Calculated properties

We ran DFT (LDA) on InCrO3 (R3c) (-2% biaxial strain in the (11-20) plane) and found that its largest on-site spin moment is 2.995 Bohr magnetons. In the lab, InCrO3 (Pnma) shows an ordered moment of 2.5 μB (for Cr, at 1.5 K, by neutron diffraction, on a polycrystal).
We ran DFT-PBEsol on WTaO4 (P-421m) and found that its electronic density of states near the Fermi level (within about 0.4 eV) is 0.373 states/eV per atom.
When gallium nitride (P63/mmc) (initial structure: NiAs type) is calculated with HSE06@PBE, the calculated band gap Eg is 2.18 eV. In the lab, GaN (phase not stated) shows a band gap of 3.27 eV (direct, Γ point, cubic form implied by X and L points).
We ran DFT (LDA) on a sheet of HgI2 and found that its CBM effective mass is 0.43 m_e.
When ordered Si0.5Ge0.5 (Pmm2) ((001)-plane biaxial strain: +1.5%) is calculated with GFN1-xTB (tight binding) (remark: doubtful: the gap is so narrow that the bands may be inverted), the CBM effective mass is 0.25 m_e.
When L10 platinum manganese is calculated with DFT-PBEsol (remark: not the ground state), the Drude ħω_p (c-axis component) is 7.113 eV, the orientation-averaged ρλ product is 9.482 10⁻¹⁶ Ω m², the ab-plane ρ × λ is 12.16 10⁻¹⁶ Ω m² and the (ρλ)_c is 6.581 10⁻¹⁶ Ω m².
We ran DFT-r2SCAN on AgCu2Sn (P-6m2) ((0001)-plane biaxial strain: -0.8%) and found that its strain perpendicular to the (0001) plane is 0.681 %.
We ran DFT (LDA) on NbCo (P-6m2) and found that its cell volume per atom is 13.7 Å³ per atom.